Calculated properties

## BaCrSb₂ [I4/mmm, #139], pressurized to 1.5 GPa
DFT-PBEsol results
dilatation ΔV/V: -3.079 %

## FePd [Pm3̄m, #221]
MACE-MPA-0 (machine-learned potential) results
remark: not the ground state
energy relative to the P63/mmc phase: 39.70 meV per atom

## LaLuO3 [P3m1], +0.8% uniaxial strain along [0001]
WC results
computed electronic band gap: 4.01 eV
experiment: LaLuO3 (Pnma): optical gap 5.6 eV (at an unstated temperature, on a single crystal)

## Sb [P63/mmc]
DFT-PBEsol results
near-Fermi-level density of states (DOS, window half-width ≈ 0.2 eV): 0.664 states/eV per atom
average electron speed at the Fermi level: 11.22 10⁵ m/s

## CuS [P4₂/mmc, #131], pressurized to 10 GPa
PET-MAD-S 1.6 (machine-learned potential) results
remark: without LO-TO splitting
top zone-centre optical mode: 405 1/cm
experiment: CuS (P63/mmc): highest zone-centre phonon 475 cm⁻¹ (film, Raman spectroscopy)

## α-BeCl2 [Ibam], +3% uniaxial strain along [001]
DFT (LDA) results
average electron effective mass: 0.37 m₀

## Pb₂HgS₃ [P3̄m1, #164]
DFT (LDA) results
remark: doubtful: the gap is so narrow that the bands may be inverted
average electron effective mass: 0.15 m₀

## Ga₃Al₄P₂As₅ [Cm, #8], (010) in-plane biaxial strain of -1%
PET-OMat-S (machine-learned potential) results
energy difference ΔE with respect to the unstrained lattice: 2.183 meV per atom
mean biaxial stress (tension positive): -1.510 GPa

## Mo4AlC3 [P63/mmc], -1.5% uniaxial strain along [11-20]
DFT-PBEsol results
computed electronic band gap: 0.00 eV

## GaAlAsBi [R3m], -0.5% biaxial strain in the (11-20) plane
DFT-PBE results
cell length c: 21.08 Å
density: 5.588 g cm⁻³
average nearest-neighbour interatomic distance: 2.560 Å
shortest Al nearest-neighbour distance: 2.477 Å
distance from aluminum to the furthest atom in its first coordination sphere: 2.702 Å
out-of-plane strain normal to (112̄0): 0.345 %

## HfTiO₄ [C2/m, #12], (001) in-plane biaxial strain of +0.8%
DFT-PBEsol results
distance from titanium to the furthest atom in its first coordination sphere: 1.994 Å
out-of-plane strain normal to (001): -0.744 %

## HfSn2SiO8 [Cmmm]
HSE06@PBE results
computed electronic band gap: 4.07 eV

## CuAuSn₈ [C222, #21]
PET-OMat-S (machine-learned potential) results
bulk modulus: 47 GPa

## InSbS₄ [Cmmm, #65], pressurized to 2 GPa
DFT-PBEsol results
volume per atom: 22.7 A^3/atom

## GeSnSSe [Pmm2]
PET-OMAD-S (machine-learned potential) results
volume per atom: 23.5 A^3/atom

## Al₃NPAs [P3m1, #156]
DFT-PBEsol results
volume per atom: 17.6 A^3/atom